YIr3B2 (C2/m): theory against experiment

Volume
- calculated, r2SCAN: 13.96 Å³/atom
- experiment: 13.18 Å³/atom (diffraction)